Calculated properties

Formula, Space group, System, Functional, Remark, Result, experimental value
PbSiC2, "R3m, rhombohedral", -3% isotropic strain within the (0001) plane, CHGNet 0.3.0+D3(BJ) (machine-learned potential), -, V/N 13.3 A^3/atom, -
rock-salt SrTe, "Fm-3m, cubic", -, PBEsol, -, V/N 36.0 A^3/atom, -
BaPbTi2O6, Fm-3m, -, B3LYP, -, calculated E_g^dir 3.710 eV, -
TiBaGe, "P4/nmm, tetragonal", +1.6% isotropic strain within the (001) plane, r²SCAN, -, V/N 33.4 A^3/atom, -
Cd2Zr, "I4/mmm, tetragonal", -1.5% isotropic strain within the (001) plane, PBE, -, density of states N(E) averaged over approximately E_F ± 0.2 eV 0.659 states/eV per atom; mean magnitude of the group velocity on the Fermi surface 5.380 10⁵ m/s; direction-averaged in-plane stress σ_ip (positive for tension) -1.389 GPa, -
Nb2Ti2ZrN5, "R3m, rhombohedral", -, PBEsol, doubtful: it includes the strain energy of another functional's geometry, enthalpy of formation -1.58 eV atom⁻¹, -
PbSeO3, -, "2D form, strained +3% along both in-plane axes", PBEsol, -, average electron effective mass 1.01 m0, -
AgW4, "I4/mmm, tetragonal", -, LDA, doubtful: it includes the strain energy of another functional's geometry, enthalpy of formation 0.44 eV atom⁻¹, -
CuAu-I ordered Ga0.5In0.5As, -, -, PBEsol, -, V/N 25.4 A^3/atom, -
Sn2In2Cu, "C2/c, monoclinic", -4.5% [010] uniaxial strain, PBE, -, density of states N(E) averaged over approximately E_F ± 0.2 eV 0.400 states/eV per atom, -
HfTiMo2Si4, Pm, -, PBEsol, -, V/N 14.8 A^3/atom, -
PbHgMo4, "C2/m, monoclinic", pressure: 6 GPa, PBE, -, density of states at the Fermi energy 0.669 states/eV per atom, -
ordered Ba0.5Sr0.5HfO3, "Amm2, orthorhombic", -, rSCAN, -, enthalpy of formation -3.75 eV atom⁻¹, -
ordered InSe0.5S0.5, "P3m1, trigonal", pressure: 6 GPa, GW (G0W0@PBEsol), -, calculated E_g^dir 1.376 eV, -
GaInO3, "R3c, rhombohedral", -, PBE, -, density 6.733 g/cm3; average nearest-neighbor distance 1.998 Å; lattice parameter along the a axis 5.324 Å; lattice constant c 14.02 Å; mean Ga-site bond distance (CN = 6) 2.053 Å, -
InN, F-43m, -, GFN1-xTB (tight binding), without LO-TO splitting, ω_max(Γ) 425 cm-1, "InN (F-43m): highest zone-centre phonon 457 cm⁻¹ (film, Raman scattering)"